DFT results

| compound | symmetry | case | functional | remark | result | observed |
|---|---|---|---|---|---|---|
| MoSi₆W₂ | No. 21 | -3.6% equibiaxial strain in (010) | PET-OMat-S (machine-learned potential) | - | lowest zone-center optical phonon frequency (negative if imaginary) 145.3 cm^-1 | - |
| Be₂CdGe₂ | No. 129 | - | PET-OMAD-S (machine-learned potential) | - | lowest zone-center optical phonon frequency (negative if imaginary) -54.63 cm^-1 | - |
| CuNiV₆ | No. 200 | - | MACE-MPA-0 (machine-learned potential) | - | lowest zone-center optical phonon frequency (negative if imaginary) 85.26 cm^-1 | - |
| CaClF | No. 216 | - | PBE | - | lowest zone-center optical phonon frequency (negative if imaginary) 114.7 cm^-1 | - |
| CuMg₃O₆Zn₂ | No. 156 | - | MACE-MPA-0 (machine-learned potential) | - | lowest zone-center optical phonon frequency (negative if imaginary) 54.21 cm^-1 | - |
| AlO₆Sc₂Y | No. 187 | - | PBEsol | - | lowest zone-center optical phonon frequency (negative if imaginary) -186.0 cm^-1 | - |
| CrH₂Sc | No. 47 | - | PBEsol | - | lowest zone-center optical phonon frequency (negative if imaginary) 166.1 cm^-1 | - |
| ZrTiO4 | Cmmm | -0.8% biaxial strain in the (100) plane | PET-OMAD-S (machine-learned potential) | - | lowest zone-center optical phonon frequency (negative if imaginary) -125.4 cm^-1 | - |
| MoP | No. 194 | +3% equibiaxial strain in (0001) | LDA | - | lowest zone-center optical phonon frequency (negative if imaginary) 177.1 cm^-1 | - |
| AlRhTi | No. 156 | - | PBE | - | lowest zone-center optical phonon frequency (negative if imaginary) 85.90 cm^-1 | - |
| Al₂BGaInP₅ | No. 160 | - | PET-OMAD-S (machine-learned potential) | - | lowest zone-center optical phonon frequency (negative if imaginary) 46.24 cm^-1 | - |
| Sb₂Se₂Te | No. 166 | - | PBE+D4 | - | lowest zone-center optical phonon frequency (negative if imaginary) 60.32 cm^-1 | - |
| hcp Pd | - | - | PBEsol | - | lowest zone-center optical phonon frequency (negative if imaginary) 72.17 cm^-1 | - |
| BaO₇Sn₂Zr | No. 74 | - | rigid-ion Morse (force field) | - | lowest zone-center optical phonon frequency (negative if imaginary) -90.97 cm^-1 | - |
| CuAgCl2 | P-4m2 | at 2 GPa | PBEsol | doubtful | lowest zone-center optical phonon frequency (negative if imaginary) 28.40 cm^-1 | - |
| SnGeSSe3 | - | sheet | r2SCAN | - | lowest zone-center optical phonon frequency (negative if imaginary) 76.94 cm^-1 | - |
| 4H-CSi | No. 186 | [11̄00] axis strained by +2.4%, remaining dimensions unchanged | PBEsol | - | lowest zone-center optical phonon frequency (negative if imaginary) 186.7 cm^-1; mean clamped-ion dielectric constant 7.264 | unstrained CSi (4H, P63mc): electronic permittivity = 6.56 (in the basal plane) |
| BaCaCl₂F₂ | No. 166 | - | PET-MAD-S 1.6 (machine-learned potential) | - | lowest zone-center optical phonon frequency (negative if imaginary) 31.93 cm^-1 | - |
| GaO₃Sc | No. 148 | lattice fixed to that of GaAlO₃ | PBEsol | - | lowest zone-center optical phonon frequency (negative if imaginary) 200.1 cm^-1 | - |
| HfTiVN3 | P3m1 | - | SevenNet-l3i5 (machine-learned potential) | - | lowest zone-center optical phonon frequency (negative if imaginary) 126.1 cm^-1 | - |
| GaInO₃ | No. 194 | - | SevenNet-0 (machine-learned potential) | - | lowest zone-center optical phonon frequency (negative if imaginary) 78.07 cm^-1 | - |
| α-CsCl | Pm-3m | +0.75% biaxial strain in the (111) plane | PBE | - | lowest zone-center optical phonon frequency (negative if imaginary) 70.25 cm^-1; mean clamped-ion dielectric constant 2.738 | unstrained CsCl (Pm-3m): electronic permittivity = 2.67 |
| CGe₃Ru₄ | No. 146 | - | PET-MAD-S 1.6+D3(BJ) (machine-learned potential) | - | lowest zone-center optical phonon frequency (negative if imaginary) 122.3 cm^-1 | - |
| MgMnO2 | P3m1 | - | rigid-ion Morse (force field) | not the ground state | lowest zone-center optical phonon frequency (negative if imaginary) 130.6 cm^-1 | - |